{"compound": "rock-salt calcium selenide", "system": "at 1.5 GPa", "method": "revPBE+D3(BJ)", "volume per atom [A^3/atom]": 24.6}
{"compound": "tetragonal GaBP2", "space_group": "P-4m2", "method": "PBEsol", "remark": "without LO-TO splitting", "highest Γ-point phonon frequency [cm⁻¹]": 675}
{"compound": "rhombohedral MoTiC2", "space_group": "R-3m", "method": "optB88-vdW", "volume per atom [A^3/atom]": 10.2}
{"compound": "delta-AuSn", "space_group": "P6_3/mmc", "system": "+1% biaxial strain in the (11-20) plane", "method": "PBEsol", "cell parameter a [Å]": 4.352, "unit-cell edge length c [Å]": 5.596, "D_calc [g/cc]": 11.57, "average nearest-neighbor distance [Å]": 2.830, "shortest Au–neighbor distance in the first coordination shell [Å]": 2.798, "maximum distance from Au to its first-shell neighbors [Å]": 2.864, "experiment": "unstrained AuSn (NiAs type, P63/mmc): density 11.6 g/cm³; unstrained AuSn (NiAs-type hexagonal, P63/mmc): a = 4.322, c = 5.523 Å (literature experimental structure)"}